{"compound": "intermetallic Pt4Cu5", "space_group": "I4/mmm, No. 139", "method": "r2SCAN meta-GGA", "E_form [eV atom⁻¹]": -0.14}
{"compound": "VPt2S4Te2", "space_group": "C2/m", "system": "sheet, 1 layer", "method": "r²SCAN+D3(BJ)", "E_form [eV atom⁻¹]": -0.41}
{"compound": "Ge2SnCl4F4", "space_group": "C2/m, No. 12", "method": "rSCAN", "remark": "doubtful: it includes the strain energy of another functional's geometry", "E_form [eV atom⁻¹]": -1.69}
{"compound": "La3Sc3As2S", "space_group": "Cm", "method": "AM05", "remark": "doubtful: it includes the strain energy of another functional's geometry", "E_form [eV atom⁻¹]": -1.05}
{"compound": "calcium magnesium oxide (Ca3MgO12)", "space_group": "C2, No. 5", "method": "PBEsol+D3(BJ)", "remark": "doubtful: it includes the strain energy of another functional's geometry", "E_form [eV atom⁻¹]": -1.60}
{"compound": "gallium phosphide (GaP)", "space_group": "P42/mnm, No. 136", "method": "r²SCAN-L", "E_form [eV atom⁻¹]": -0.41, "experiment": "GaP (zincblende, F-43m): formation enthalpy -102.5 kJ/mol (300 K)"}
{"compound": "intermetallic Ti3Mo2Pt", "space_group": "P4/mmm, No. 123", "method": "r²SCAN+SOC", "remark": "doubtful: it includes the strain energy of another functional's geometry", "E_form [eV atom⁻¹]": -0.44}
{"compound": "Ga3Al3SbP2As3", "space_group": "Cm, No. 8", "method": "DFT (PBEsol)", "E_form [eV atom⁻¹]": -0.35}
{"compound": "BiAs3Se6", "space_group": "P21/m, No. 11", "method": "PET-MAD-S 1.6 (machine-learned potential)", "E_form [eV atom⁻¹]": -0.17}
{"compound": "intermetallic Co4Ga", "space_group": "I4/m, No. 87", "method": "MACE-MPA-0 (machine-learned potential)", "E_form [eV atom⁻¹]": -0.08}
{"compound": "GeSbTe3", "space_group": "P21/m", "method": "MS-B86bl", "remark": "doubtful: it includes the strain energy of another functional's geometry", "E_form [eV atom⁻¹]": -0.06}
{"compound": "niobium tungsten molybdenum selenide (NbWMoSe6)", "space_group": "Cm, No. 8", "system": "free-standing 2D crystal, 1L", "method": "HSE06+D3(BJ)", "remark": "doubtful: it includes the strain energy of another functional's geometry", "E_form [eV atom⁻¹]": -0.58}
{"compound": "B5P2AsBi2", "space_group": "P1, No. 1", "method": "HSE06 hybrid DFT", "E_form [eV atom⁻¹]": 0.18}
{"compound": "potassium rubidium thallium iodide (KRb2Tl3I6)", "space_group": "C2/m, No. 12", "method": "PET-OMAD-S (machine-learned potential)", "E_form [eV atom⁻¹]": -1.15}
{"compound": "intermetallic Zr4AuGa", "space_group": "P4/mcc, No. 124", "method": "r²SCAN+SOC", "remark": "doubtful: it includes the strain energy of another functional's geometry", "E_form [eV atom⁻¹]": -0.49}
{"compound": "intermetallic MgHfPtZn", "space_group": "F-43m, No. 216", "method": "HSE06 hybrid DFT", "remark": "doubtful: it includes the strain energy of another functional's geometry", "E_form [eV atom⁻¹]": -0.70}
{"compound": "intermetallic LaZn4", "space_group": "Cmcm, No. 63", "method": "r²SCAN+SOC", "remark": "doubtful: it includes the strain energy of another functional's geometry", "E_form [eV atom⁻¹]": -0.37, "experiment": "formation enthalpy -162 kJ/mol (powder, 298 K, solution calorimetry in liquid tin)"}
{"compound": "Co2WSiGe", "space_group": "Cmcm, No. 63", "method": "BEEF-vdW", "E_form [eV atom⁻¹]": 0.11}
{"compound": "ordered TiTa0.5Nb0.5N2", "space_group": "I4/mmm, No. 139", "method": "MACE-MPA-0 (machine-learned potential)", "E_form [eV atom⁻¹]": -1.37}
{"compound": "Ti5GeSb2", "space_group": "I4/mcm, No. 140", "method": "DFT-LDA", "remark": "doubtful: it includes the strain energy of another functional's geometry", "E_form [eV atom⁻¹]": -0.66}
{"compound": "zirconium oxide (ZrO2)", "space_group": "C2/m, No. 12", "method": "HSE06 hybrid DFT", "E_form [eV atom⁻¹]": -3.59, "experiment": "ZrO2 (baddeleyite, P21/c): formation enthalpy -1100.6 kJ/mol"}
{"compound": "YRh2Bi2", "space_group": "Pmmn", "method": "r2SCAN meta-GGA", "E_form [eV atom⁻¹]": -0.53}
{"compound": "intermetallic ZrRh5Al4", "space_group": "P4/mmm, No. 123", "method": "DFT-LDA", "remark": "doubtful: it includes the strain energy of another functional's geometry", "E_form [eV atom⁻¹]": -1.04}
{"compound": "Mg3LuSc2N3O3", "space_group": "C2/m, No. 12", "method": "HSE06 hybrid DFT", "E_form [eV atom⁻¹]": -2.31}